## ordered Cd0.5Zn0.5S [P3m1]
PBE0 results
calculated smallest valence-to-conduction band gap at the same k-point: 3.201 eV

## Li2GeMoO6 [R-3]
r2SCAN results
calculated smallest valence-to-conduction band gap at the same k-point: 2.871 eV

## ordered Mg0.5Zn0.5H2O2 [P2/m], ε_biax = +1.2% in the (100) plane
HSE06@PBE results
calculated smallest valence-to-conduction band gap at the same k-point: 5.098 eV

## InTe, free-standing 2D crystal
HSE06@PBE results
calculated smallest valence-to-conduction band gap at the same k-point: 1.968 eV

## MgF2 [P4_2/mnm], fixed MnF2 cell
r2SCANh results
calculated smallest valence-to-conduction band gap at the same k-point: 7.853 eV

## zinc-blende AlP [F-43m], -1.6% uniaxial strain along [110]
GW (G0W0 from PBE) results
calculated smallest valence-to-conduction band gap at the same k-point: 4.075 eV
experiment: unstrained AlP (F-43m): smallest direct gap = 3.62 eV (experimental value from Madelung's handbook)

## Ba2SrTi3O9 [P4mm]
PBE results
calculated smallest valence-to-conduction band gap at the same k-point: 2.359 eV

## Ba4HfO6 [R-3c]
PBE0@PBE results
calculated smallest valence-to-conduction band gap at the same k-point: 5.372 eV

## BAl2PAs2 [Imm2]
GW (G0W0 from PBE) results
calculated smallest valence-to-conduction band gap at the same k-point: 1.415 eV

## Hf2TiSiO8 [I-4m2], +1.2% strain applied along the [110] axis
PBEsol results
calculated smallest valence-to-conduction band gap at the same k-point: 3.817 eV

## ordered Sc0.6In0.4N [Immm], at a pressure of 10 GPa
PBEsol results
calculated smallest valence-to-conduction band gap at the same k-point: 1.008 eV

## ordered AlAs0.75Sb0.25 [Cm], ε_biax = +4.5% in the (010) plane
GW (G0W0 from PBE) results
calculated smallest valence-to-conduction band gap at the same k-point: 1.141 eV

## ordered ZrS0.5Se1.5 [P3m1]
B3LYP results
calculated smallest valence-to-conduction band gap at the same k-point: 2.002 eV

## InGa4AlN6 [P3m1]
HSE06@PBE results
calculated smallest valence-to-conduction band gap at the same k-point: 2.191 eV

## α-GaF3, fixed AlF3 cell
PBEsol results
calculated smallest valence-to-conduction band gap at the same k-point: 5.001 eV
experiment: unstrained GaF3 (rhombohedral, R-3c): band gap = 9.6 eV

## Ga5AlN6 [R3], -0.5% strain applied along the [0001] axis
PBEsol+D3(BJ) results
calculated smallest valence-to-conduction band gap at the same k-point: 2.352 eV

## MgCdSSe [Pmm2], -2% biaxial strain in the (001) plane
HSE06 results
calculated smallest valence-to-conduction band gap at the same k-point: 2.681 eV

## NaLaTi2O6 [P4/mmm], fixed NaLaZr2O6 cell
PBEsol results
calculated smallest valence-to-conduction band gap at the same k-point: 1.847 eV

## Cs2PdC2 [P-3m1]
HSE06 results
calculated smallest valence-to-conduction band gap at the same k-point: 2.593 eV

## ordered WSe0.25S1.75 [Cm], ε_biax = -3% in the (100) plane, all other strains zero
PBE+D3(BJ) results
calculated smallest valence-to-conduction band gap at the same k-point: 1.244 eV

## ZrMo2O8, free-standing 2D crystal
HSE06@PBE results
calculated smallest valence-to-conduction band gap at the same k-point: 5.193 eV

## B2S2Te [I4_1md], -1.2% strain applied along the [110] axis
HSE06 results
calculated smallest valence-to-conduction band gap at the same k-point: 2.658 eV

## Mg3ZnO4 [P4/mmm]
PBEsol results
calculated smallest valence-to-conduction band gap at the same k-point: 3.213 eV

## ordered NaAgSe0.5Te0.5 [P4mm]
revPBE results
calculated smallest valence-to-conduction band gap at the same k-point: 0.311 eV